DFT results

formula  space group  system  method  volume [Å³/atom]  experiment
RbCrF6  R-3  -  DFT (r2SCAN)  14.9  -
Ta2WO8  Cm  -  DFT (PBEsol)  13.8  -
VRuNi  P-6m2  -  vdW-DF  13.2  -
Ca2MgTe3  P-3m1  -  PET-OMAD-S (machine-learned potential)  29.2  -
monoclinic ordered In₀.₅Ga₀.₅At₃  C2, no. 5  -  HSE06+D3(BJ)  38.2  -
tetragonal intermetallic Pt₃AuZn₂  P4/mmm, no. 123  -  r2SCAN+SOC  14.8  -
3R-MoS2  R3m  at 2 GPa  DFT (LDA)  16.3  MoS2 (R3m) at ambient pressure: volume = 17.73 Å³/atom (diffraction)
cubic ordered Ba₀.₅Sr₀.₅Ga₂O₄  F4̄3m, no. 216  -  r2SCAN+D4  12.9  -
trigonal CoPt₂Si₆ (cobalt platinum silicide)  P3̄m1, no. 164  -  PET-OMat-S (machine-learned potential)  15.1  -
orthorhombic ordered HgS₀.₅Se₀.₂₅Te₀.₂₅  Amm2, no. 38  -  vdW-DF-C09  27.9  -
rhombohedral intermetallic Ba₂RhPd  R3m, no. 160  uniaxial [11̄00] strain of +1.5%  r2SCAN+rVV10  37.0  -
cubic In₃BN₄  P4̄3m, no. 215  P = 6 GPa  DFT (LDA)  11.7  -